{"formula": "tetragonal CdMgP4Si2", "sg": "I-42m", "xc": "DFT-r2SCAN", "density [g/cm3]": 3.14, "formation energy with respect to competing phases [meV/atom]": 95, "cohesive energy (E_coh) [eV/atom]": 3.53}
{"formula": "rhombohedral As2Te4Zr5", "sg": "R-3m", "xc": "r2SCAN+rVV10", "ΔH_f [eV/atom]": -1.17}
{"formula": "GaO", "sg": "Pbca", "xc": "DFT-r2SCAN", "total magnetic moment per atom [Bohr magnetons per atom]": 0.00}
{"formula": "orthorhombic B4VY", "sg": "Pbam", "case": "(211) facet", "xc": "DFT-r2SCAN", "surface energy σ [J/m²]": 2.46}
{"formula": "orthorhombic Si2Y", "sg": "Cmcm", "xc": "DFT-r2SCAN", "mean formation energy of a set of vacancies [eV]": 0.86}
{"formula": "β-Al2Ca3N4", "case": "(100) facet", "xc": "r2SCAN+rVV10", "valence band maximum below the vacuum level [eV]": 2.18}
{"formula": "Zr2PbN", "sg": "P63/mmc", "case": "(10-11) surface", "xc": "DFT-r2SCAN", "surface energy σ [J/m²]": 1.27}
{"formula": "Ca5Ga2Bi6", "sg": "Pbam", "xc": "r2SCAN+rVV10", "atomic volume [Å3/atom]": 30.3}
{"formula": "tetragonal Cd2GeP4Si", "sg": "I-4", "case": "interstitial sulfur (S_i)", "xc": "the study of a defect (r2SCAN, against HSE06's band edges)", "ΔH_f of the defect at E_F = E_VBM + E_g/2 in its most favorable growth limit [eV]": 2.46, "interstitial E_f at E_F = E_g/2 (elemental chemical potential) [eV]": 1.45}
{"formula": "NiIr3Ge4", "sg": "Pm", "case": "(011) surface, no spin", "xc": "DFT-r2SCAN", "surface energy σ [J/m²]": 1.45}
{"formula": "Mg5Ta4O15", "sg": "P-3c1", "xc": "DFT-r2SCAN", "density [g/cm3]": 6.76, "formation energy with respect to competing phases [meV/atom]": 200, "cohesive energy (E_coh) [eV/atom]": 6.37}
{"formula": "kesterite-type Cu2GeTe4Zn", "xc": "DFT-HSE06", "atomic volume [Å3/atom]": 27.5}
{"formula": "orthorhombic O6SnTi2", "sg": "Pnnm", "case": "(100) facet", "xc": "DFT-r2SCAN", "surface energy σ [J/m²]": 1.04}
{"formula": "Cs12Hg12GaSb11Se36", "sg": "Cm", "xc": "HSEsol", "total magnetic moment per atom [Bohr magnetons per atom]": 0.00}
{"formula": "rhombohedral BHf4N2", "sg": "R-3m", "xc": "DFT-r2SCAN", "incompressibility [GPa]": 201}
{"formula": "rhombohedral Mg4Ni5Sb4", "sg": "R3m", "xc": "DFT-r2SCAN", "ΔH_f [eV/atom]": -0.38}
{"formula": "tetragonal AgCaF4", "sg": "I4/mcm", "xc": "DFT-r2SCAN", "ΔH_f [eV/atom]": -2.80}
{"formula": "tetragonal PtS", "sg": "P4_2/m", "case": "interstitial nickel (Ni_i)", "xc": "r2SCAN, against HSE06's band edges", "donor depth below E_c [eV]": 0.32, "depth of the defect's deepest level from the nearer band edge [eV]": 0.32}
{"formula": "tetragonal AlCuSe4Sn", "sg": "I-4", "xc": "r2SCAN+rVV10", "density [g/cm3]": 5.07, "formation energy with respect to competing phases [meV/atom]": 11, "cohesive energy (E_coh) [eV/atom]": 3.76}
{"formula": "tetragonal Cs4I5In", "sg": "I4", "xc": "r2SCAN+rVV10", "incompressibility [GPa]": 11}
{"formula": "tetragonal Al3MoRu4", "sg": "P4/mmm", "xc": "DFT-r2SCAN", "atomic volume [Å3/atom]": 13.6}
{"formula": "orthorhombic AgCuS", "sg": "Pnma", "xc": "DFT-HSE06", "theoretical VBM–CBM gap [eV]": 1.23, "measured": "AgCuS (room-temperature orthorhombic (beta), Cmc21): band gap = 1.25 eV (powder, 300 K, diffuse reflectance)"}
{"formula": "rhombohedral C2HfNb2", "sg": "R-3m", "xc": "DFT-r2SCAN", "density [g/cm3]": 9.58, "formation energy with respect to competing phases [meV/atom]": 8, "cohesive energy (E_coh) [eV/atom]": 7.67, "D(E_F) [per eV per atom]": 0.22}
{"formula": "Fe2O3", "sg": "Ia-3", "case": "(111) surface", "xc": "r2SCAN+U", "NH3 adsorption energy at a metal or metalloid cation site [eV]": -0.98}
{"formula": "hexagonal BiC3Ti4", "sg": "P6_3/mmc", "xc": "DFT-r2SCAN", "density [g/cm3]": 7.01, "formation energy with respect to competing phases [meV/atom]": 62, "cohesive energy (E_coh) [eV/atom]": 6.26, "D(E_F) [per eV per atom]": 0.44}
{"formula": "rhombohedral Co2Fe3Ga3", "sg": "R3m", "case": "(01-18) facet", "xc": "DFT-r2SCAN", "surface energy σ [J/m²]": 1.55}
{"formula": "orthorhombic Ge5Ti6", "sg": "Ibam", "xc": "DFT-r2SCAN", "density [g/cm3]": 6.19, "formation energy with respect to competing phases [meV/atom]": 15, "cohesive energy (E_coh) [eV/atom]": 5.02, "D(E_F) [per eV per atom]": 0.85}
{"formula": "cubic ordered Mg0.25Hg0.75S", "sg": "P-43m", "xc": "r2SCAN+rVV10", "remark": "no self-trapped carrier was found", "hole self-trapping energy [eV]": 0.00}
{"formula": "tetragonal Pd2Ti", "sg": "I4/mmm", "xc": "DFT-PBEsol", "atomic volume [Å3/atom]": 14.9}
{"formula": "MgTa2O6", "sg": "P42/mnm", "case": "(110) surface", "xc": "band alignment (HSE06, as a correction to r2SCAN)", "conduction-band discontinuity ΔE_C relative to cubic SiC at the HSE06 level [eV]": 0.15, "HSE06 valence band offset (hole barrier) from cubic SiC [eV]": 2.07, "minimum band offset relative to cubic SiC at the most stable surface (HSE06) [eV]": 0.15}
{"formula": "monoclinic SSeSi", "sg": "P2_1/c", "case": "bromine substitutional on selenium (Br_Se)", "xc": "the study of a defect (r2SCAN+rVV10, against HSE06's band edges)", "ΔH_f of the defect at E_F = E_VBM + E_g/2 in its most favorable growth limit [eV]": 1.35}
{"formula": "trigonal Fe2Si", "sg": "P-3m1", "case": "(0001) facet", "xc": "RPBE", "DFT-RPBE adsorption energy E_ads of N [eV]": -0.16}